{"formula": "monoclinic Ta3SnO8", "sg": "P2, #3", "xc": "PET-OMat-S (machine-learned potential)", "GH [GPa]": 48.46, "Young's modulus (Voigt–Reuss–Hill average) [GPa]": 129.4, "Hill-averaged Poisson ratio": 0.335, "polycrystalline longitudinal sound velocity [km s⁻¹]": 4.832, "vt (polycrystal) [km s⁻¹]": 2.405, "elastic Debye temperature θD [K]": 341.4}
{"formula": "Sr3TaN3", "sg": "Cmcm", "xc": "r2SCAN", "mean atomic volume [Å3/atom]": 20}
{"formula": "monoclinic ordered Sc0.375Ga0.125Al0.5N", "sg": "Cm, #8", "case": "+1% biaxial strain in the (010) plane", "xc": "r2SCAN", "theoretical band gap Eg [eV]": 3.6}
{"formula": "Pb2STe", "sg": "C2/m", "xc": "PBEsol", "elastic Debye temperature θD [K]": 196.6}
{"formula": "monoclinic Mo4N3", "sg": "C2/m, #12", "xc": "BEEF-vdW", "D(E) averaged from about 0.2 eV below to about 0.2 eV above EF [states/eV per atom]": 0.389}
{"formula": "monoclinic ordered AuInS1.5Te0.5", "sg": "C2, #5", "xc": "LDA", "CBM effective mass [mₑ]": 0.29}
{"formula": "CdH2F4", "sg": "Fddd", "xc": "PBEsol", "remark": "doubtful: two programs disagree under PBEsol", "mh* (harmonic average over directions) [mₑ]": 6.546}
{"formula": "CF-type monocalcium aluminate", "case": "-3% biaxial strain in the (001) plane", "observed": "unstrained CaAl2O4 (P21/c): volume 12.73 Å³/atom (diffraction)", "xc": "PET-OMat-S (machine-learned potential)", "mean atomic volume [Å3/atom]": 9}
{"formula": "triclinic Pb4H6Cl10Si4", "sg": "P-1, #2", "case": "at 4.5 GPa", "xc": "r2SCAN+D3(BJ)", "D_calc [g cm⁻³]": 4.600, "average nearest-neighbor distance [Å]": 1.930, "minimum first-shell distance around Cl [Å]": 2.032, "first-shell Cl bond distance (max.) [Å]": 2.109, "ΔV/V [%]": -23.68}
{"formula": "USiS", "sg": "P4/nmm", "xc": "HSEsol", "D(E) averaged from about 0.2 eV below to about 0.2 eV above EF [states/eV per atom]": 0.222, "spin polarisation of the electronic states near the Fermi level [%]": 28.22, "maximum local spin moment [μB]": 1.854}
{"formula": "monoclinic Ba2BiTaO6", "observed": "Ba2BiTaO6 (R-3): band gap 3.2 eV (film, 40 nm, optical absorption)", "xc": "HSE06@PBE", "theoretical lowest direct bandgap [eV]": 3.617}
{"formula": "rhombohedral ordered HTa0.5Nb0.5O3", "sg": "R3, #146", "xc": "MACE-MPA-0 (machine-learned potential)", "ΔHf [eV atom⁻¹]": -2.1}
{"formula": "tetragonal Ag8Cd", "sg": "I4/mmm, #139", "xc": "PET-MAD-S 1.6 (machine-learned potential)", "remark": "without LO-TO splitting", "ω_max(Γ) [cm⁻¹]": 139}
{"formula": "cubic nickel diselenide (NiSe2)", "sg": "Pa-3, #205", "xc": "OFR2", "theoretical band gap Eg [eV]": 0.0}
{"formula": "orthorhombic Bi2GeO5", "sg": "Cmc2_1, #36", "case": "+1% biaxial strain in the (100) plane", "observed": "Bi2GeO5 (Cmc21): a = 15.667, b = 5.493, c = 5.376 Å (diffraction, on the paper's own axes)", "xc": "r2SCAN", "length of lattice vector a [Å]": 15.61, "unit cell dimension b [Å]": 5.577, "cell length c [Å]": 5.454, "D_calc [g cm⁻³]": 7.982, "average nearest-neighbor distance [Å]": 1.960, "minimum first-shell distance around O [Å]": 1.735}
{"formula": "cubic CeGa", "sg": "Pm-3m, #221", "xc": "LDA", "D(E) averaged from about 0.2 eV below to about 0.2 eV above EF [states/eV per atom]": 3.888, "Fermi-surface average of vF [10⁵ m/s]": 0.977, "spin polarisation of the electronic states near the Fermi level [%]": 65.66, "maximum local spin moment [μB]": 0.515}
{"formula": "monoclinic ordered Si1.5Ge0.5C", "sg": "Cm, #8", "case": "-1.5% biaxial strain in the (001) plane", "xc": "PBEsol", "mean atomic volume [Å3/atom]": 13}
{"formula": "tetragonal Ta5Mn4Ni", "sg": "P4/mmm, #123", "case": "+3% biaxial strain in the (001) plane", "xc": "GAM", "theoretical band gap Eg [eV]": 0.0}
{"formula": "hexagonal CoNi7", "sg": "P-6m2, #187", "xc": "PBEsol", "length of lattice vector a [Å]": 4.896, "cell length c [Å]": 4.007, "D_calc [g cm⁻³]": 9.379, "average nearest-neighbor distance [Å]": 2.445}
{"formula": "Au5Al", "sg": "P4/mmm", "xc": "optB88-vdW", "mean atomic volume [Å3/atom]": 18}
{"formula": "tetragonal Rb2CaMgBi2", "sg": "P-4m2, #115", "xc": "PBEsol", "wavenumber of the lowest-lying optical phonon at the Brillouin zone centre (negative if imaginary) [cm⁻¹]": 50.16}
{"formula": "monoclinic AsOF", "sg": "P2_1, #4", "case": "+1% biaxial strain in the (010) plane", "xc": "HSE12", "theoretical lowest direct bandgap [eV]": 6.074}
{"formula": "monoclinic CuGeF4", "sg": "C2/c, #15", "xc": "PBEsol", "remark": "without LO-TO splitting", "ω_max(Γ) [cm⁻¹]": 497}
{"formula": "trigonal RuCo6Ag3", "sg": "P3m1, #156", "case": "+1.2% uniaxial strain along [1-100]", "xc": "HSE06", "D(E) averaged from about 0.2 eV below to about 0.2 eV above EF [states/eV per atom]": 0.322, "spin polarisation of the electronic states near the Fermi level [%]": -26.51, "maximum local spin moment [μB]": 2.354}